Q: What does r2SCAN give for Mg$_{2}$Sn$_{3}$PbAs$_{4}$ (No. 6)?
A: The density of states within about 0.4 eV of the Fermi level is 0.234 states/eV per atom, the shear modulus (Hill average) is 25.34 GPa, the Young's modulus (Hill average) is 63.85 GPa, the highest zone-centre vibration of the computed cell is 204.3 cm⁻¹, the energy of mixing from MgSn2As2 and MgPb2As2 in the R-3m structure is 4.671 meV/atom and the Poisson's ratio (Hill average) is 0.260.

Q: What does PBEsol give for YTiB4 (Pmmm) (1 + 1 superlattice)?
A: The density of states within about 0.4 eV of the Fermi level is 0.238 states/eV per atom, the shear modulus (Hill average) is 186.6 GPa, the Young's modulus (Hill average) is 430.5 GPa, the Drude plasma energy (mean over directions) is 4.387 eV, the resistivity times mean free path, ρλ (mean over directions) is 14.54 10⁻¹⁶ Ω m² and the Poisson's ratio (Hill average) is 0.153.

Q: What does r²SCAN+rVV10 give for Zr$_{6}$Ag$_{3}$Al$_{2}$In (No. 65)?
A: The density of states within about 0.4 eV of the Fermi level is 0.719 states/eV per atom and the energy of mixing from Zr2AgAl and Zr2AgIn in the P4/mmm structure is 8.72 meV/atom.

Task: estimate the r2SCAN result for Cu3SbTe3S (R3m).
Answer: density of states within about 0.4 eV of the Fermi level 0.476 states/eV per atom, highest zone-centre vibration of the computed cell 278.8 cm⁻¹ and energy of mixing from Cu3SbS4 and Cu3SbTe4 in the P-43m structure 29.89 meV/atom

Q: What does PBEsol give for Mg$_{3}$La$_{2}$Ag (No. 25)?
A: The density of states within about 0.4 eV of the Fermi level is 0.833 states/eV per atom.

Task: estimate the rVV10 result for GaPV$_{2}$O$_{8}$ (No. 12) (lattice fixed to that of AlGaV$_{2}$O$_{8}$).
Answer: density of states within about 0.4 eV of the Fermi level 0.385 states/eV per atom, spin polarisation near the Fermi level 89.32 % and largest spin moment on one atom 0.874 μB

Task: estimate the LDA result for SnPbGe$_{3}$Si$_{3}$ (No. 6).
Answer: density of states within about 0.4 eV of the Fermi level 0.069 states/eV per atom

Q: What does vdW-DF give for Ti$_{3}$CoIr$_{2}$Al$_{6}$ (No. 65) (pressurized to 5 GPa)?
A: The density of states within about 0.4 eV of the Fermi level is 0.640 states/eV per atom.

As measured, SrFeO3 (Pm-3m) has an ordered moment of 2.96 μB (cubic perovskite, single crystal, for Fe, 2 K, single-crystal neutron diffraction).
Q: What does WC give for perovskite SrFeO$_{3}$?
A: The density of states within about 0.4 eV of the Fermi level is 0.232 states/eV per atom, the spin polarisation near the Fermi level is -28.00 % and the largest spin moment on one atom is 2.671 μB.

Q: What does HSEsol give for W$_{3}$Pt (No. 10)?
A: The density of states within about 0.4 eV of the Fermi level is 0.567 states/eV per atom.

Task: estimate the PBEsol result for NbNiPt (No. 15).
Answer: density of states within about 0.4 eV of the Fermi level 0.687 states/eV per atom, shear modulus (Hill average) 91.14 GPa, Young's modulus (Hill average) 243.2 GPa, highest zone-centre vibration of the computed cell 280.2 cm⁻¹, energy of mixing from NbPt2 and NbNi2 in the Immm structure -7.467 meV/atom and Poisson's ratio (Hill average) 0.334

Task: estimate the LDA result for CoPt$_{5}$Ni$_{2}$ (No. 139).
Answer: density of states within about 0.4 eV of the Fermi level 1.461 states/eV per atom, spin polarisation near the Fermi level -41.30 % and largest spin moment on one atom 1.974 μB